DFT results

formula & symmetry & system & measured & functional & remark & result \\
\hline
triclinic Ag5Cd2 & P-1, #2 & - & - & PET-MAD-S 1.6 (machine-learned potential) & - & incompressibility 76 GPa \\
orthorhombic Ru6W & Immm, #71 & - & - & PET-OMAD-S (machine-learned potential) & - & G_VRH 134.0 GPa; VRH Young's modulus 351.5 GPa; Hill-averaged Poisson ratio 0.311; polycrystalline longitudinal sound velocity 6.015 km s⁻¹; S-wave velocity of the polycrystalline material 3.148 km s⁻¹; Debye temperature from elastic wave velocities 436.4 K \\
tetragonal NiRu2Si2Sn & P4/mmm, #123 & with the lattice vectors of Ru2NiGeSi2 & - & PBEsol & doubtful: a control may not isolate what it is meant to, or may not be quite as described & C44 100.1 GPa \\
orthorhombic MoW2 & Cmcm, #63 & (001) biaxial strain, ε = +2.4% & - & HSE06 & - & theoretical energy band gap 0.00 eV \\
trigonal S4SeTeTi3 & P3m1, #156 & at p = 2 GPa & - & r2SCAN+D3(BJ) & - & V/N 19.7 Å³ per atom \\
Si2GeC3 & Cm & -0.8% biaxial strain in the (100) plane & - & PBEsol & - & directional harmonic mean hole mass ⟨1/mh*⟩⁻¹ 0.612 m0; strain energy Es 2.902 meV/atom; direction-averaged in-plane stress σip (positive for tension) -4.633 GPa \\
rhombohedral Cl2F12KRb & R-3, #148 & (11-20) biaxial strain, ε = -1% & - & HSE06 & - & c 14.66 Å; ρ_calc 2.848 g cm⁻³; average distance from each atom to its closest neighbor 1.917 Å; minimum distance from F to its nearest neighbors 1.766 Å; longest F bond length in the first coordination shell 1.777 Å \\
orthorhombic CGeSi2 & Cmm2, #35 & - & - & PBEsol & - & N(E) within ~0.4 eV of EF 0.084 states/eV per atom \\
tetragonal BaCuMg & P4/nmm, #129 & +2% biaxial strain parallel to (001), zero out-of-plane strain & - & PET-OMAD-S (machine-learned potential) & - & strain energy Es 4.373 meV/atom; direction-averaged in-plane stress σip (positive for tension) 1.164 GPa \\
cubic Fe4TaZn & F-43m, #216 & - & - & PBEsol+DMFT & - & long-time d-shell moment in the paramagnet (maximum over sites) 0.990 μB; highest instantaneous on-site magnetic moment of the d electrons 1.997 μB; quasi-particle mass in units of the bare band mass 2.401 \\
tetragonal YTaO4 (yttrium orthotantalate) & P-4m2, #115 & at p = 5 GPa & - & r2SCAN & doubtful & effective mass of electrons 0.73 m0 \\
orthorhombic IrLaSn2 & Cmcm, #63 & with the lattice vectors of LaIrGa2 & - & r2SCAN & - & N(E) within ~0.2 eV of EF 0.372 states/eV per atom \\
3R-molybdenum(IV) selenide & - & +2% strain applied along the [0001] axis & - & PET-OMat-S+D3(BJ) (machine-learned potential) & - & strain energy Es 1.131 meV/atom; uniaxial normal stress (compression negative) 0.897 GPa \\
HfTi4Te10 & P-3m1 & - & - & r2SCAN+D3(BJ) & - & theoretical energy band gap 0.00 eV \\
monoclinic Hf2Se4SnTe2 & C2/m, #12 & - & - & rev-vdW-DF2 & - & V/N 27.8 Å³ per atom \\
La2FeCoO6 & R-3 & -2.25% uniaxial strain along [0001] & - & BLYP & - & net magnetization 0.50 μB per atom \\
TiWNiAl5 & P2 & - & - & LAK & doubtful: it includes the strain energy of another functional's geometry & formation energy from the elements -0.27 eV per atom \\
CdBi2S4 & R-3m & - & - & rSCAN & doubtful: it includes the strain energy of another functional's geometry & formation energy from the elements -0.50 eV per atom \\
tetragonal Ba4O12TiZr3 & P4/mmm, #123 & - & - & r2SCAN & - & V/N 14.4 Å³ per atom \\
monoclinic MgN2O8Sn & C2/m, #12 & - & - & MACE-MPA-0+D3(BJ) (machine-learned potential) & - & V/N 10.6 Å³ per atom \\
hexagonal CIn2Mo2 & P63/mmc, #194 & (0001) biaxial strain, ε = -1% & - & r2SCAN & - & V/N 16.4 Å³ per atom \\
Ruddlesden–Popper O7Sr3V2 & I4/mmm, #139 & at p = 1.5 GPa & - & MS-B86bl & - & N(E) within ~0.4 eV of EF 0.324 states/eV per atom; spin polarization near the Fermi level 90.26 %; largest atomic spin magnetic moment 1.009 μB \\
orthorhombic InO4W & Cmmm, #65 & +2% strain applied along the [010] axis & - & vdW-DF3-opt2 & - & N(E) within ~0.2 eV of EF 0.224 states/eV per atom \\
tetragonal HfInV2 & P4/mmm, #123 & with the lattice vectors of HfZr2In & - & r2SCAN & - & C13 19.40 GPa; C33 67.98 GPa; C44 43.30 GPa; largest atomic spin magnetic moment 2.185 μB; Hill-averaged Poisson ratio 0.151; polycrystalline longitudinal sound velocity 3.427 km s⁻¹ \\
rhombohedral Al2In3N2Sb3 & R3m, #160 & - & - & r2SCAN & - & ρ_calc 5.411 g cm⁻³; average distance from each atom to its closest neighbor 2.356 Å; length of lattice vector a 4.069 Å; c 50.84 Å; mean distance between the nitrogen site and the 4 closest atoms 2.305 Å \\
BaNiGe3 & I4mm & - & - & SevenNet-l3i5 (machine-learned potential) & - & formation energy from the elements -0.45 eV per atom \\
Ti3NbCu2 & P4/mmm & -1.2% biaxial strain in the (100) plane & - & r2SCAN & - & N(E) within ~0.2 eV of EF 1.380 states/eV per atom \\
K4Cu2AsSb & Amm2 & - & - & PET-OMAD-S (machine-learned potential) & - & incompressibility 20 GPa \\
SrZrN2 & I-42d & at 1.5 GPa & - & optB88-vdW & - & theoretical energy band gap 2.29 eV \\
rhombohedral Pt3Te2 & R32, #155 & +1.5% biaxial strain parallel to (11-20), zero out-of-plane strain & - & r2SCAN & - & theoretical energy band gap 0.00 eV \\
γ-lithium orthophosphate & - & (010) biaxial strain, ε = +2% & - & r2SCAN & - & strain energy Es 2.904 meV/atom; direction-averaged in-plane stress σip (positive for tension) 2.377 GPa \\
hexagonal LaAlGe (lanthanum aluminum germanide) & P-6m2, #187 & - & LaAlGe (body-centred tetragonal, I41md): highest zone-centre phonon = 353 cm⁻¹ (single crystal, 300 K, polarised Raman) & PET-OMAD-S (machine-learned potential) & without LO-TO splitting & ω_max(Γ) 340 cm^-1 \\